DFT results

According to r²SCAN, LiAgAl6 (space group Fm-3m) has a volume of 16.2 Å³/atom.

At the r²SCAN+rVV10 level, orthorhombic AlO6Y3 (space group Cmc21, No. 36) shows an energy of formation of -3.79 eV/atom.

At the HSE level, orthorhombic Al3GaO6 (space group Pna21, No. 33) shows a calculated least direct gap of 5.90 eV. Experimentally, Al3GaO6 (alloy, R-3c) has a band gap of 7.88 eV (film, XPS energy-loss onset).

At the r²SCAN+rVV10, against HSE06's band edges level, As on the Se site in monoclinic diselenium pentoxide (space group P21/c, No. 14) shows a defect's deepest level, from the nearer band edge of 1.50 eV and a defect's acceptor level, above the valence-band top of 1.50 eV.

According to r²SCAN, trigonal Ga2GeIr2 (space group P-3m1, No. 164) has an energy of formation of -0.33 eV/atom.

At the GGA-PBEsol level, the (10-10) hexagonal BeGa3Ta2Zr3 surface (space group P63/mcm, No. 193) shows a work function of 4.89 eV.

According to r²SCAN, Zr3Ge4SbTe (space group Amm2) has a bulk modulus of 58 GPa.

According to r²SCAN, hexagonal Ru3W (space group P63/mmc, No. 194) has a density of 14.39 g/cm³, an energy above competing phases of -3 meV/atom, a cohesive energy of 6.76 eV/atom and a states at Fermi level of 1.00 per eV per atom.

According to HSE06, of the electrons alone, at long wavelengths, monoclinic Ca2GeHfO6 (space group P21/c, No. 14) has a birefringence of 0.008 and a refractive index of 1.951.

According to r²SCAN, orthorhombic praseodymium aluminate (space group Pbcm, No. 57) has a density of 5.75 g/cm³ and an energy above competing phases of 199 meV/atom.

According to r²SCAN, trigonal BCsScTe2Th (space group P3m1, No. 156) has a density of 6.06 g/cm³, an energy above competing phases of 310 meV/atom and a cohesive energy of 4.45 eV/atom.

At the r²SCAN level, cubic Ca7CdO8 (space group Fm-3m, No. 225) shows an energy of formation of -2.98 eV/atom.

At the r²SCAN+U level, Mo2P2O7 (space group C2/c) shows a density of 3.94 g/cm³ and an energy above competing phases of 148 meV/atom.

At the r²SCAN level, the (001) tetragonal sodium thioantimonate surface shows a surface energy of 0.28 J/m2.

According to GGA-PBEsol, rhombohedral As6KTe2Th3Y4 (space group R-3m, No. 166) has an energy of formation of -1.45 eV/atom.

At the r²SCAN level, monoclinic IrPRuSi (space group P21/c, No. 14) shows a volume of 13.8 Å³/atom.

According to r²SCAN+rVV10, cubic CaHg2In (space group Fm-3m, No. 225) has a shear modulus of 13 GPa and a Young's modulus of 36 GPa.

At the r²SCAN level, the (101) surface of ZrAgH (space group P4/nmm) shows a surface energy of 1.52 J/m2.

According to HSE, ilmenite-type LiNbO3 (space group R-3) has a calculated least direct gap of 5.61 eV, a calculated band gap with spin-orbit coupling of 5.61 eV, a density of 4.40 g/cm³ and an energy above competing phases of 24 meV/atom. In the lab, LiNbO3 (R3c) shows a smallest direct gap of 3.8 eV (single crystal, optical absorption), a band gap of 3.97 eV (optical absorption edge) and a density of 4.7 g/cm³ (single crystal, trigonal 3m).

According to HSE, Li2MgCl4 (space group P4122) has a calculated band gap of 7.24 eV.

At the r²SCAN level, Rb3KPd2Te2O10 (space group Pmmn) shows a density of 5.55 g/cm³, an energy above competing phases of 0 meV/atom and a cohesive energy of 3.78 eV/atom.

At the r²SCANh level, monoclinic AgBe7S16TlZn7 (space group Cm, No. 8) shows an energy of formation of -0.95 eV/atom.

According to r²SCAN, monoclinic CdO24Si12 (space group Pm, No. 6) has a volume of 16.0 Å³/atom.

According to r²SCAN, the (0001) trigonal Ba8Nb7O24 surface (space group P3m1, No. 156) has a surface energy of 0.51 J/m2.